Computed values

Compound, Symmetry, System, Method, Remark, Result, experiment
Be3CdZn3S7, R3m, -, HSE06, -, calculated widest gap near the Fermi level 2.982 eV; calculated gap between filled and empty levels 2.982 eV, -
B4PAsSb2, Pmm2, "point defect N_As, substitution level 1/8", r2SCAN0, -, calculated widest gap near the Fermi level 1.622 eV; calculated gap between filled and empty levels 1.622 eV, -
GaAs (gallium arsenide), -, -, PBEsol, -, calculated widest gap near the Fermi level 0.376 eV; calculated gap between filled and empty levels 0.376 eV, "band gap = 1.42 eV (298 K, direct)"
Zn7MgO8, Cm, "point defect V_Zn⁰ (site 5 of 7), calculated in a cell of 32 atoms", DD-RSH-CAM, doubtful, calculated widest gap near the Fermi level 1.725 eV, -
FeRhCa3O6, R-3c, "point defect V_O⁰, calculated in a cell of 44 atoms", HSE06, -, calculated widest gap near the Fermi level 2.148 eV; calculated gap between filled and empty levels 2.148 eV; net spin moment of the cell 20 μB; largest spin moment on one atom 4.082 μB, -
Chevrel-phase Mo3Se4, -, "point defect C_Se (3-fold site), substitution level 1/16", LDA, -, calculated widest gap near the Fermi level 0.861 eV; calculated gap between filled and empty levels 0.047 eV, "undoped Mo3Se4 (Chevrel phase, R-3): band gap = 0 eV (a metal, no gap)"
Mg7NaC12, C2/m, close dopant pair, r2SCAN, "doubtful: the cells may be in different spin or electronic states, so their differences needn't come from the stated change", calculated widest gap near the Fermi level 1.589 eV, -
InNaSeTe, Cc, "point defect Sb_Te, substitution level 1/8", DD-r2SCANH, doubtful, calculated widest gap near the Fermi level 1.801 eV, -
Rh2O3(II)-type ferric oxide, -, -, HISS, -, calculated widest gap near the Fermi level 3.204 eV; calculated gap between filled and empty levels 3.204 eV; largest spin moment on one atom 4.239 μB, "Fe2O3 (α): band gap = 2.2 eV (300 K, indirect); Fe2O3 (α, corundum, R-3c): ordered moment = 5 μB (for Fe)"
LiMgFeO3, C2, "Mn substituting for Fe, 1 in 8", r2SCAN+rVV10, -, calculated widest gap near the Fermi level 0.970 eV; calculated gap between filled and empty levels 0.970 eV, -
NiPt3Ti4Ge4, Amm2, -, AM05, -, calculated widest gap near the Fermi level 0.776 eV; calculated gap between filled and empty levels 0.776 eV, -
delafossite CuScO2, R-3m, "point defect Zn_Cu, substitution level 1/7", HSE06, -, calculated widest gap near the Fermi level 2.292 eV; calculated gap between filled and empty levels 0.000 eV, "undoped CuScO2 (3-layer polytype, R-3m): optical gap = 3.88 eV (powder, UV-vis absorption spectra)"